With r2SCAN+rVV10, we obtain for TaTeSe [P21/m] a mean Bader charge (Ta) of 1.51 e, a mean Bader charge (Te) of -0.62 e and a mean Bader charge (Se) of -0.88 e.
With r2SCAN, we obtain for CaAsO2I [P21/m] a formation energy of -1.89 eV per atom.
With r2SCAN, we obtain for FrY(CO3)2 [C2/c] an electron mass (at 7° from a) of 0.86 m_e, an electron mass (along b) of 1.1 m_e and an electron mass (at 7° from the normal to the ab plane) of 1.7 m_e.
With r2SCAN+rVV10, we obtain for CsEuAg2Te4 [P4mm] a states at Fermi level with spin-orbit coupling of 0.37 per eV per atom.
With r2SCAN, we obtain for Ba2PdPtCu6 [R-3m] a resistivity times mean free path along worst axis of 347 ×10⁻¹⁶ Ω m².
Calculations on Sm5Ru2O12 [C2/m] with r2SCAN yield an electron density of states mass of 10 m_e, an effective density of conduction states at 300 K of 8.2e+20 per cm³, a distance to the next conduction band of its spin of 0.03 eV, a hole mass of 3.5 m_e, a hole density of states mass of 9.8 m_e and an effective density of valence states at 300 K of 7.7e+20 per cm³.
Calculations on ScZn2Si [P4/mmm] with r2SCAN yield an elastic constant (C11) of 193 GPa, an elastic constant (C12) of 67.1 GPa, an elastic constant (C13) of 46.1 GPa, an elastic constant (C33) of 170 GPa, an elastic constant (C44) of 75.1 GPa and an elastic constant (C66) of 80.5 GPa.
Calculations on Ba2MgAg3Bi4 [P-4m2] with r2SCAN+rVV10 yield an interband ε2 (3 eV) of 15 and an interband ε2 (5 eV) of 6.6.
With r2SCAN, we obtain for Ti3P [P42/n] a log moment slope with log volume of 8.24 and a hydrostatic bulk modulus of 150 GPa.
Calculations on Cs2PbCl6 [Fm-3m] with HSE06 yield a computed least direct gap of 2.43 eV, a computed band gap with spin-orbit coupling of 2.44 eV and a computed least direct gap with spin-orbit coupling of 2.44 eV.
With r2SCAN, we obtain for TbAl2Ge2 [P-3m1] a nearest neighbours (Al–Ge) of 2.53 Å and a nearest neighbours (Tb–Ge) of 3.00 Å.
With r2SCAN+rVV10, we obtain for CuZnTe2 [I-42d] a unscreened plasma energy of free electrons of 3.99 eV, a least unscreened plasma energy over polarisations of 3.87 eV, a lowest plasmon of 1.88 eV, a width of clear window above plasmon of 1.07 eV, a sunlight absorbed by an opaque piece of 54 % and a daylight through a 10 nm film of 89 %.
With r2SCAN, we obtain for L10 CoPt [P4/mmm] a net magnetic moment of 1.23 μB per atom. Experiment gives CoPt (P4/mmm) a net moment of 1.2 μB/atom.
With r2SCAN+U, we obtain for SrUVO6 [P312] a sizes of spin moments (with spin-orbit coupling, V) of 0.78 μB and a net spin moment (with spin-orbit coupling) of 0.99 μB per formula unit.
Calculations on CsK2TlBr4 [P2/m] with r2SCAN+rVV10 shifted to the HSE06 gap yield an onset of direct absorption at 1 per μm of 4.76 eV, a computed onset above band gap of 0.16 eV, an onset of direct absorption at 10 per μm of 5.17 eV, a direct absorption at 589 nm of 0.00 per μm and an efficiency of an ideal solar cell 0.5 μm thick by direct absorption of 0.0 %.
With r2SCAN+rVV10, we obtain for Nb2NiSe4S2 [C2/m] a reflectance (450 nm) of 32 %, a reflectance (550 nm) of 38 %, a reflectance (633 nm) of 37 % and a reflectance (650 nm) of 37 %.